Q: What does r2SCAN+rVV10 give for AlScO₃ in Pm-3m?
A: The theoretical minimum vertical band gap is 2.688 eV.

Q: What does GW (G0W0@PBE) give for zinc-blende GaN in F-43m (at 1.5 GPa)?
A: The theoretical minimum vertical band gap is 2.367 eV.
Measurements on GaN (zincblende, F-43m) at ambient pressure find a band gap of 3.3 eV (0 K).

Q: What does r2SCAN0 give for SnO₂ (tin(IV) oxide) in P4₂/nmc (in the unit cell of ZrO₂)?
A: The theoretical minimum vertical band gap is 3.938 eV.
In the lab, unstrained SnO2 (rutile, P42/mnm) shows a band gap of 3.5 eV.

Task: estimate the DFT (PBE) result for h-boron nitride in P6₃/mmc ([1-100], [11-20] shear strain component = +3.38%).
Answer: theoretical minimum vertical band gap 3.551 eV
Measurements on BN (hexagonal (layered), P63/mmc) find a smallest direct gap of 6.42 eV (film, 300 K, photocurrent excitation spectroscopy).

Task: estimate the hybrid DFT (HSE06) result for β-Si3N4 in P63/m (started as P63/m).
Answer: theoretical minimum vertical band gap 5.928 eV
In experiments on Si3N4 (cubic spinel, Fd-3m), the band gap is 4.8 eV (powder, soft X-ray absorption and emission spectroscopy).

Q: What does DFT (LDA) give for La₂O₃ (lanthanum sesquioxide) in P6/mmm (under biaxial strain of +2% in the (0001) plane)?
A: The theoretical minimum vertical band gap is 1.868 eV.
In the lab, La2O3 (C-form, Ia-3) shows an optical gap of 5.6 eV (film, onset of strong absorption, UV absorption edge).

Q: What does DFT (r2SCAN) give for SnPtS4 in P2/m?
A: The theoretical minimum vertical band gap is 1.302 eV.

Task: estimate the LAK result for LaLuO₃ (lanthanum lutetium oxide) in P3m1.
Answer: theoretical minimum vertical band gap 5.060 eV
Measurements on LaLuO3 (perovskite, Pnma) find an optical gap of 5.6 eV.

Task: estimate the GW (G0W0@PBE) result for InGaS2 in R3m.
Answer: theoretical minimum vertical band gap 1.869 eV

Q: What does GW (G0W0@LDA) give for HfZrO4 in P-4m2 (+2.4% uniaxial strain along [001], other dimensions held)?
A: The theoretical minimum vertical band gap is 6.247 eV.

Q: What does rev-vdW-DF2 give for ordered MoS₀.₅Se₁.₅ in P3m1 (under biaxial strain of +2% in the (0001) plane)?
A: The theoretical minimum vertical band gap is 0.962 eV.

Q: What does WC give for Sb₄O₄SeTe in C2/m (remark: doubtful: the gap is so narrow that the bands may be crossed or inverted)?
A: The theoretical minimum vertical band gap is 0.122 eV.